First-principles data

Crystal, Symmetry, System, Method, Calculated energy gap [eV], observed
L12 VRh3, -, +1.6% biaxial strain in the (001) plane, HSE06, 0.00, -
Li6PO5I, F-43m, +1% biaxial strain in the (001) plane, MS0, 6.20, -
ZrRuMnAl, F-43m, -0.8% uniaxial strain along [001], PBEsol+DMFT, 0.00, -
beta-TeO2, Pbca, at 2 GPa, DD-r2SCANH, 3.83, TeO2 (Pbca) at ambient pressure: optical gap 3.7 eV (optical absorption)
WSTe, P2/m, -, HSE06, 0.00, -
Cu2ZnSi2, C2/m, -, HSE06, 0.00, -
scheelite-type CaMoO4, I41/a, -, HSE06, 5.05, "band gap 3.79 eV (tetragonal scheelite, powder, UV-vis diffuse reflectance)"
C12H7NO3, P-1, at 3 GPa, rVV10, 1.56, -
In2ZrCl6, P-31m, at 3 GPa, LDA, 1.25, -
Mn2RuAuSb2, P-4m2, +3% uniaxial strain along [110], PBEsol+SOC, 0.00, -
Ti2Bi, I4/mmm, at 2 GPa, TM, 0.00, -
ordered Si0.5Sn0.5, P63mc, -, HSE06@PBE, 0.69, -